{"formula": "CaMn2O3", "sg": "P-3m1", "xc": "r2SCAN+U", "maximum on-site magnetic moment [Bohr magnetons]": 4.29, "saturation magnetisation μ_0M_s [T]": 0.00, "energy by which FM order is favored over the best competing order [meV per magnetic atom]": -37}
{"formula": "CPa2Pb", "sg": "P-3m1, no. 164", "xc": "r²SCAN", "maximum on-site magnetic moment [Bohr magnetons]": 0.24, "saturation magnetisation μ_0M_s [T]": 0.00, "magnitude of the spin polarization at the Fermi level [%]": 0.00, "energy by which FM order is favored over the best competing order [meV per magnetic atom]": -6}
{"formula": "Mg2IrTcO6", "sg": "R3", "xc": "r²SCAN", "maximum on-site magnetic moment [Bohr magnetons]": 1.48, "saturation magnetisation μ_0M_s [T]": 0.22, "magnitude of the spin polarization at the Fermi level [%]": 100, "energy by which FM order is favored over the best competing order [meV per magnetic atom]": 12}
{"formula": "FePdSi", "sg": "P-62m, no. 189", "xc": "r²SCAN", "maximum on-site magnetic moment [Bohr magnetons]": 2.20, "saturation magnetisation μ_0M_s [T]": 0.00, "magnitude of the spin polarization at the Fermi level [%]": 0.00, "energy by which FM order is favored over the best competing order [meV per magnetic atom]": -71}
{"formula": "K5Te", "sg": "Pmmn, no. 59", "xc": "r²SCAN", "remark": "the magnetic order is undecided", "maximum on-site magnetic moment [Bohr magnetons]": 0.03, "saturation magnetisation μ_0M_s [T]": 0.01, "magnitude of the spin polarization at the Fermi level [%]": 5}
{"formula": "B48K7Pu", "sg": "Pm-3m, no. 221", "xc": "r²SCAN", "maximum on-site magnetic moment [Bohr magnetons]": 4.71, "saturation magnetisation μ_0M_s [T]": 0.00, "magnitude of the spin polarization at the Fermi level [%]": 0.00, "energy by which FM order is favored over the best competing order [meV per magnetic atom]": -9}
{"formula": "Bi3MnNi2O15P3", "sg": "P-1, no. 2", "xc": "r2SCAN+U", "remark": "the magnetic order is undecided", "maximum on-site magnetic moment [Bohr magnetons]": 4.19, "saturation magnetisation μ_0M_s [T]": 0.00, "energy by which FM order is favored over the best competing order [meV per magnetic atom]": -3}
{"formula": "Fe8NiRh3", "sg": "P4/mmm", "xc": "r²SCAN", "maximum on-site magnetic moment [Bohr magnetons]": 3.23, "saturation magnetisation μ_0M_s [T]": 2.14, "magnitude of the spin polarization at the Fermi level [%]": 60, "energy by which FM order is favored over the best competing order [meV per magnetic atom]": 31}
{"formula": "CuGdLaO6Ti", "sg": "Pc, no. 7", "xc": "r2SCAN+U", "maximum on-site magnetic moment [Bohr magnetons]": 6.85, "saturation magnetisation μ_0M_s [T]": 0.00, "energy by which FM order is favored over the best competing order [meV per magnetic atom]": -58}
{"formula": "BiPt2Ra6Tl", "sg": "Pmc2_1, no. 26", "xc": "r2SCAN+rVV10", "maximum on-site magnetic moment [Bohr magnetons]": 0.22, "saturation magnetisation μ_0M_s [T]": 0.01, "magnitude of the spin polarization at the Fermi level [%]": 28, "energy by which FM order is favored over the best competing order [meV per magnetic atom]": 15}
{"formula": "Li3MnAl3O8", "sg": "R-3m", "xc": "r2SCAN+U", "maximum on-site magnetic moment [Bohr magnetons]": 2.61, "saturation magnetisation μ_0M_s [T]": 0.00, "energy by which FM order is favored over the best competing order [meV per magnetic atom]": -2.5}
{"formula": "La4Tl3", "sg": "R-3", "xc": "r²SCAN", "maximum on-site magnetic moment [Bohr magnetons]": 0.47, "saturation magnetisation μ_0M_s [T]": 0.00, "magnitude of the spin polarization at the Fermi level [%]": 0.00, "energy by which FM order is favored over the best competing order [meV per magnetic atom]": -32}
{"formula": "Bi3Cr3Fe2O16Pb4", "sg": "Cm, no. 8", "xc": "r2SCAN+U", "maximum on-site magnetic moment [Bohr magnetons]": 3.75, "saturation magnetisation μ_0M_s [T]": 0.00, "energy by which FM order is favored over the best competing order [meV per magnetic atom]": -38}
{"formula": "CoSbV", "sg": "F-43m, no. 216", "xc": "r²SCAN", "maximum on-site magnetic moment [Bohr magnetons]": 1.56, "saturation magnetisation μ_0M_s [T]": 0.24, "magnitude of the spin polarization at the Fermi level [%]": 100, "experiment": "saturation moment per atom = 0.06 μB (C1b, annealed at 850 C, weak itinerant ferromagnet, static magnetization)"}
{"formula": "Ag2As2FeMn3Ni3O24P4Pd", "sg": "C2, no. 5", "xc": "r²SCAN", "maximum on-site magnetic moment [Bohr magnetons]": 4.21, "saturation magnetisation μ_0M_s [T]": 0.00, "energy by which FM order is favored over the best competing order [meV per magnetic atom]": -18}
{"formula": "Fe2P2Th", "sg": "P3_221, no. 154", "xc": "r²SCAN", "maximum on-site magnetic moment [Bohr magnetons]": 1.13, "saturation magnetisation μ_0M_s [T]": 0.00, "energy by which FM order is favored over the best competing order [meV per magnetic atom]": -14}
{"formula": "F7MnRbZr", "sg": "Cmcm, no. 63", "xc": "r2SCAN+U+rVV10", "remark": "the magnetic order is undecided", "maximum on-site magnetic moment [Bohr magnetons]": 4.28, "saturation magnetisation μ_0M_s [T]": 0.00, "energy by which FM order is favored over the best competing order [meV per magnetic atom]": 0.0}
{"formula": "CuFeNi4", "sg": "C2/m, no. 12", "xc": "r²SCAN", "maximum on-site magnetic moment [Bohr magnetons]": 3.09, "saturation magnetisation μ_0M_s [T]": 0.99, "magnitude of the spin polarization at the Fermi level [%]": 72, "energy by which FM order is favored over the best competing order [meV per magnetic atom]": 50}
{"formula": "Ag2FeMn3Ni4O24P6", "sg": "C2, no. 5", "xc": "r2SCAN+U", "remark": "the magnetic order is undecided", "maximum on-site magnetic moment [Bohr magnetons]": 4.29, "saturation magnetisation μ_0M_s [T]": 0.24, "energy by which FM order is favored over the best competing order [meV per magnetic atom]": -6}
{"formula": "Ni2Mn2Cr2O9", "sg": "P-3c1", "xc": "r2SCAN+U", "maximum on-site magnetic moment [Bohr magnetons]": 2.71, "saturation magnetisation μ_0M_s [T]": 0.00, "energy by which FM order is favored over the best competing order [meV per magnetic atom]": -27}
{"formula": "Ba2FeO4", "sg": "I4/mmm, no. 139", "xc": "r²SCAN", "remark": "the magnetic order is undecided", "maximum on-site magnetic moment [Bohr magnetons]": 3.15, "saturation magnetisation μ_0M_s [T]": 0.43, "magnitude of the spin polarization at the Fermi level [%]": 33, "energy by which FM order is favored over the best competing order [meV per magnetic atom]": 1}
{"formula": "FGaT (Fe3GaTe2)", "sg": "P6_3/mmc, no. 194", "xc": "r²SCAN", "remark": "the magnetic order is undecided", "maximum on-site magnetic moment [Bohr magnetons]": 2.84, "saturation magnetisation μ_0M_s [T]": 0.69, "magnitude of the spin polarization at the Fermi level [%]": 13, "energy by which FM order is favored over the best competing order [meV per magnetic atom]": 1, "experiment": "ordered moment = 1.68 μB (hexagonal layered van der Waals, for Fe, 3 K, vibrating sample magnetometry), saturation moment per atom = 0.8039 μB (hexagonal layered, 2 K, SQUID magnetometry)"}
{"formula": "AlMoO3", "sg": "Cm", "xc": "HSE06", "maximum on-site magnetic moment [Bohr magnetons]": 1.66, "saturation magnetisation μ_0M_s [T]": 0.00, "energy by which FM order is favored over the best competing order [meV per magnetic atom]": -202}
{"formula": "L12 Fe3Ga", "xc": "r²SCAN", "maximum on-site magnetic moment [Bohr magnetons]": 2.60, "saturation magnetisation μ_0M_s [T]": 1.76, "magnitude of the spin polarization at the Fermi level [%]": 48, "energy by which FM order is favored over the best competing order [meV per magnetic atom]": 155, "experiment": "Fe3Ga (Fm-3m): ordered moment = 1.5 μB (for Fe, 298 K, site A)"}